1. BaSr2CaTe4 in Cmmm, no. 65: HSE06 hybrid DFT theoretical band-gap energy 2.32 eV
2. MnPdPt2O6 in Cmmm, no. 65: r2SCAN+rVV10 (remark: not the ground state) theoretical band-gap energy 0.00 eV
3. RbNaO in F-43m, no. 216: HSE06 hybrid DFT theoretical band-gap energy 2.62 eV
4. CdIn4Sb4Se in R3m, no. 160: rSCAN theoretical band-gap energy 0.00 eV
5. K2CdThTe4 in P2/m, no. 10: WC theoretical band-gap energy 0.92 eV
6. NiFe in C2/m, no. 12: DFT-LDA theoretical band-gap energy 0.00 eV
7. strontium dialuminate in C2/c, no. 15, -1% biaxial strain in the (001) plane: HSE06 hybrid DFT theoretical band-gap energy 5.66 eV [measured: SrAl4O7 (C2/c): optical gap 5.11 eV (powder, doped with 15% Dy3+, combustion synthesis, UV absorption)]
8. GaAlSTe2 in Cc, no. 9: DD-RSH-CAM theoretical band-gap energy 3.01 eV
9. Mg2CdZnS4 in P-4m2, no. 115: r2SCAN meta-GGA theoretical band-gap energy 2.86 eV
10. Ni4Sn5Ge3 in P-43m, +0.8% uniaxial strain along [001]: r2SCAN meta-GGA theoretical band-gap energy 0.00 eV
11. LuZrTaO6 in P42nm, no. 102: EV93 theoretical band-gap energy 3.65 eV
12. MgAs2O6 in C2/m, no. 12, on the lattice of MgV2O6: N12 theoretical band-gap energy 1.87 eV
13. platinum in Fm-3m, no. 225, +2.25% biaxial strain in the (111) plane: LDA (VWN) theoretical band-gap energy 0.00 eV [measured: unstrained Pt (Fm-3m): band gap 0 eV (a metal, no gap)]
14. Pt7Ni2 in P-31m, +2.4% biaxial strain in the (11-20) plane: HSE06 hybrid DFT theoretical band-gap energy 0.00 eV
15. CuRhO2 in P63/mmc: HSE06 hybrid DFT theoretical band-gap energy 2.27 eV [measured: CuRhO2 (3-layer polytype, R-3m): band gap 1.9 eV (powder, absorption edge in diffuse reflectance)]
16. TaTiGe2Si2 in Amm2, no. 38: DFT-LDA theoretical band-gap energy 0.00 eV